| Compound | Symmetry | Functional | Volume per atom [Å³ per atom] | experiment |
|---|---|---|---|---|
| lithium iron phosphate (LiFePO4) | Pnma | r²SCAN+rVV10 | 10 | volume 10.41 Å³/atom (diffraction) |
| transjordanite (dinickel phosphide) | - | revPBE | 11 | volume 11.17 Å³/atom (diffraction) |
| CsErZnTe3 | Cmcm | revPBE | 39 | volume 35.01 Å³/atom (153 K, diffraction) |
| antifluorite potassium telluride | - | vdW-DF-cx | 45 | volume 45.15 Å³/atom (diffraction) |